Simulation summary

formula & space group & method & mean atomic volume [Å3/atom] & measured \\
\hline
PtWN2 & #187 & DFT-r2SCAN & 11.6 & - \\
Mg2RhPd & Fm-3m & DFT-PBEsol & 14.9 & - \\
La3Bi2SbTe2 & #139 & DFT-r2SCAN & 34.1 & - \\
NaAu2As2 & #63 & DFT-r2SCAN & 25.1 & - \\
CaSiB5 & #99 & DFT-r2SCAN & 12.0 & - \\
Ca2SnGe3Te6 & Pm & rev-vdW-DF2 & 30.7 & - \\
YPd2In & P63/mmc & DFT-r2SCAN & 20.0 & - \\
HgP2Br2 & #4 & r2SCAN+rVV10 & 27.7 & - \\
Al2VO4(PO4) & #5 & DFT-r2SCAN & 16.2 & - \\
Ca4Ti3GeO12 & #14 & DFT-r2SCAN & 10.9 & - \\
ThSe2 & #11 & rev-vdW-DF2 & 25.3 & ThSe2 (Pnma): volume 25.41 Å³/atom (diffraction) \\
SrCdGe2O6 & #146 & DFT-HSE06 & 12.0 & - \\